First-principles data

Cs2PtC2 (space group P-3m1) by HSE06 → computed band gap 1.85 eV
wurtzite AlN (space group P63mc) by HSE06@PBE → computed band gap 5.54 eV [experimental value: band gap = 6.3 eV (2H wurtzite, direct)]
fcc lead, P = 2 GPa by PBE → computed band gap 0.00 eV [experimental value: Pb (Fm-3m) at ambient pressure: band gap = 0 eV (a metal, no gap)]
AgAlS2 (space group P3m1), -0.75% uniaxial strain along [0001] by HSE06@PBE → computed band gap 2.90 eV [experimental value: unstrained AgAlS2 (I-42d): band gap = 3.13 eV (single crystal, room-temperature gap)]
HfZr2CN2 (space group P-3m1), on the lattice of HfNb2CN2 by PBE → computed band gap 0.00 eV
InAl3P4 (space group P-43m), on the lattice of InAl3As4 by HSE06@PBE → computed band gap 2.41 eV
α-magnesium, under biaxial strain of +3% in the (10-10) plane by PBE+rVV10L → computed band gap 0.00 eV [experimental value: unstrained Mg (P63/mmc): band gap = 0 eV (a metal, no gap)]
Cu (space group Fm-3m), at 8 GPa by PBEsol → computed band gap 0.00 eV [experimental value: Cu (Fm-3m) at ambient pressure: band gap = 0 eV (a metal, no gap)]
ordered Ti$_{0.25}$Zr$_{0.75}$N (space group P4/mmm, No. 123), in the HfZr$_3$N$_4$ lattice by PBE → computed band gap 0.00 eV
lithium fluoride by HSE06@PBE → computed band gap 11.44 eV [experimental value: band gap = 14.2 eV (single crystal, direct)]
AgMo$_3$ (space group Pm-3m, No. 221), in the AgAl$_3$ lattice by LDA → computed band gap 0.00 eV
ZrScNi$_4$Si$_4$ (space group Cmmm, No. 65) by r²SCAN → computed band gap 0.00 eV